Simulation summary

MACE-MPA-0 (machine-learned potential) gives TiSiO4 (I-4) (biaxial ε_∥ = +3%, (001) plane) an energy relative to the unstrained structure of 1.864 meV atom⁻¹ and an average in-plane stress (tensile positive) of 0.467 GPa. MS-B86bl gives WAs2 (C2/m) (biaxial ε_∥ = -0.5%, (001) plane) an atomic volume of 16.7 Å³ per atom. LDA (VWN) gives ZrPtGe (F-43m) (-4.5% biaxial strain in the (001) plane) a calculated smallest direct gap of 1.393 eV. r²SCAN gives CaZrP2O8 (C2/m) a density of 3.377 g cm⁻³, a mean nearest-neighbor separation of 1.639 Å, a unit-cell edge length a of 8.201 Å, a b-axis length of 5.353 Å, a length of lattice vector c of 7.197 Å and a lattice angle β of the conventional cell of 90.28 deg. SCAN gives NaMoCl6 (R-3) ([0001] axis strained uniaxially by +2%) a mean density of states in a window of roughly ±0.2 eV centred on E_F of 0.589 states/eV per atom, a near-E_F spin polarization of 100 % and a max. atomic spin moment m_s of 0.955 Bohr magnetons. HSE12 gives In4TeS3 (Pm) a calculated VBM–CBM gap of 1.27 eV. HSEsol gives cooperite (PtS) (at 6 gigapascals) a calculated smallest direct gap of 1.762 eV. In the lab, PtS (tetragonal, B17, P42/mmc) shows a band gap of 0.64 eV (polycrystal, thermal gap, p-type). GGA-PBEsol predicts that MgZn2CdTeSSe2 (Pm) (remark: doubtful) has a mean electronic dielectric constant ε_∞ of 6.952 and a long-wavelength index of refraction (isotropic average) of 2.637. HSE predicts that PbGeAs2 (I-42d) has a heat of formation of 0.08 eV atom⁻¹. WC predicts that AgNaSn2I6 (R3) has an elastic stiffness c13 of 23.30 GPa, an elastic stiffness c33 of 32.42 GPa, an elastic stiffness c44 of 7.03 GPa, a Poisson's ratio (Hill) of 0.412, a polycrystalline longitudinal sound velocity of 2.390 km s⁻¹ and a polycrystalline transverse sound velocity of 0.923 km s⁻¹. r²SCAN predicts that TiGaAl (P-6m2) (constrained to the ScGaAl lattice) has a calculated VBM–CBM gap of 0.00 eV. HSE predicts that NiZrO3 (R-3) has a minimum optical phonon frequency ω_min at the Γ point (imaginary modes negative) of 168.5 cm⁻¹. RS-DDH predicts that rhombohedral Bi2Te3 has a calculated smallest direct gap of 0.640 eV. When it is measured, the smallest direct gap is 0.18 eV. GGA-PBEsol predicts that Nb3C2 (R3m) has an electrical resistivity at 300 K of 32.9 micro-ohm cm. HSEsol gives InGa3P2Sb2 (Pm) an incompressibility of 67 GPa. MACE-MPA-0 (machine-learned potential) gives beta″-MgAl3 an atomic volume of 17.8 Å³ per atom. GGA-PBEsol predicts that Mn2FeAl3 (P4/mmm) has an incompressibility of 166 GPa. vdW-DF3-opt2 predicts that RbAgH2I4 (I222) has a heat of formation of -0.65 eV atom⁻¹. HSE gives RbBaHgSb (F-43m) a calculated VBM–CBM gap of 1.24 eV. PET-MAD-S 1.6 (machine-learned potential) gives PbGeSeTe (R3m) an atomic volume of 29.6 Å³ per atom. PET-OMat-S (machine-learned potential) predicts that Ca4Zn4Si3Ge (Imm2) has a heat of formation of -0.47 eV atom⁻¹. HSE predicts that ScGa4AlAs6 (P3m1) has a calculated VBM–CBM gap of 1.45 eV. r²SCAN predicts that Sc3Ni2Zn (P4/mmm) has a heat of formation of -0.46 eV atom⁻¹. WC gives Cs2ZrBr3Cl3 (P1) (remark: doubtful) a m_h* (harmonic average over directions) of 1.945 m₀. PET-OMat-S+D3(BJ) (machine-learned potential) predicts that ordered AlSb0.75As0.25 (P-43m) has an incompressibility of 58 GPa. DFT-LDA predicts that PbTi2O5 (Pmmn) (at 1.5 gigapascals) has a calculated VBM–CBM gap of 2.14 eV. HSE gives SrAgO2 (C2/m) a calculated VBM–CBM gap of 1.54 eV. r²SCAN predicts that scheelite-type BaMoO4 (I41/a) has an atomic volume of 16.7 Å³ per atom. Experiment gives it a volume of 16.67 Å³/atom (298 K, diffraction). PET-OMat-S+D3(BJ) (machine-learned potential) predicts that Cs2MoOF5 (I4mm) (under biaxial strain of -3.6% in the (001) plane, other dimensions fixed) has a minimum optical phonon frequency ω_min at the Γ point (imaginary modes negative) of 63.80 cm⁻¹. HSE predicts that Cd5Ag (P4/mmm) (remark: doubtful: it includes the strain energy of another functional's geometry) has a heat of formation of -0.02 eV atom⁻¹. HSE predicts that HfFe4Au (F-43m) has a heat of formation of -0.12 eV atom⁻¹. r²SCAN predicts that B4AsP3 (P-43m) has an atomic volume of 12.1 Å³ per atom.